Calculated properties

1. PNO [I212121]: AFQMC cohesive energy Ec 4.929 eV atom⁻¹
2. Sr2CPNIBr [Pm]: r²SCAN density 3.610 g/cm³, average distance from each atom to its closest neighbor 2.332 Å, length of lattice vector a 8.078 Å, lattice parameter b 4.775 Å, unit cell dimension c 10.57 Å, ∠(a, c) of the conventional cell 97.82 deg
3. Mn4AuC2As [P-6m2]: vdW-DF-cx (remark: doubtful) density of states within about 0.2 eV of the Fermi energy 0.479 states/eV per atom
4. HfV2C2 [C2]: r²SCAN formation energy per atom -0.64 eV atom⁻¹
5. Ge2Si7C [Imm2]: vdW-DF2 (remark: doubtful: the gap is so narrow that the bands may be crossed or inverted) theoretical minimum direct band gap 0.231 eV
6. Pt2ZnSi2 [C2/m]: vdW-DF2 atomic volume 18.0 Å³/atom
7. La3CuHfS7 [P63]: HSE06 (remark: doubtful: it relaxed to a cell whose proportions differ from the given one's by over 8%) formation energy per atom -2.01 eV atom⁻¹
8. UCuSb2 [P4/nmm]: LDA formation energy per atom -0.13 eV atom⁻¹
9. Mo6CoMn2Ni3 [P4mm]: PET-OMat-S (machine-learned potential) lowest Γ-point phonon frequency excluding acoustic modes (imaginary reported as negative) 44.82 1/cm
10. In2Ga2SSe3 [Pm], under biaxial strain of -3.6% in the (001) plane: rev-vdW-DF2 electron band mass 0.15 m_0
11. ErCr2Ga2 [I4/mmm]: PBEsol density of states within about 0.2 eV of the Fermi energy 1.954 states/eV per atom, spin polarisation in the vicinity of the Fermi level -66.97 %, largest atomic spin magnetic moment 2.554 μ_B
12. LuSe3 [Cmcm]: rev-vdW-DF2 formation energy per atom -1.15 eV atom⁻¹
13. Ni4Cu3Zn [I4/mmm], under biaxial strain of -1.6% in the (100) plane: PBEsol (remark: doubtful: the average over energy may be far from the value at the Fermi level itself, and can even change the other way) density of states within about 0.2 eV of the Fermi energy 1.145 states/eV per atom
14. TiNi2Zn [P4/mmm]: BEEF-vdW atomic volume 13.1 Å³/atom
15. C10H14O4Pt [P-1], pressurized to 6 GPa: r2SCAN+rVV10 lowest Γ-point phonon frequency excluding acoustic modes (imaginary reported as negative) 41.54 1/cm
16. SnGeBi4Te8 [C2/m]: TM (remark: doubtful: it includes the strain energy of another functional's geometry) formation energy per atom -0.23 eV atom⁻¹
17. Ni5GaP [P4/mmm]: MACE-MPA-0 (machine-learned potential) bulk modulus 178 GPa
18. Ba3Cu4Sb4 [C2/m]: MACE-MPA-0 (machine-learned potential) (remark: without LO-TO splitting) maximum zone-center phonon frequency (no LO-TO splitting) 161 1/cm
19. Zr4TaN4 [I4/m]: SOGGA theoretical band gap Eg 0.00 eV
20. β-PbO2 [P42/mnm]: r²SCAN atomic volume 14.2 Å³/atom [experiment: volume 13.87 Å³/atom (diffraction)]
21. Be8HfTi3 [Fmmm]: r2SCAN-L (remark: doubtful: it includes the strain energy of another functional's geometry) formation energy per atom -0.17 eV atom⁻¹
22. BaPtPb3 [I4mm]: HSE06 bulk modulus 54 GPa
23. Sc3InGaN5 [Imm2], under biaxial strain of -3% in the (001) plane: HSE06 length of lattice vector a 3.065 Å, lattice parameter b 4.383 Å, unit cell dimension c 16.03 Å, density 6.005 g/cm³, average distance from each atom to its closest neighbor 2.170 Å, d_min(Ga–first shell) 2.119 Å
24. MgMo5Se8 [F-43m]: LDA formation energy per atom -0.31 eV atom⁻¹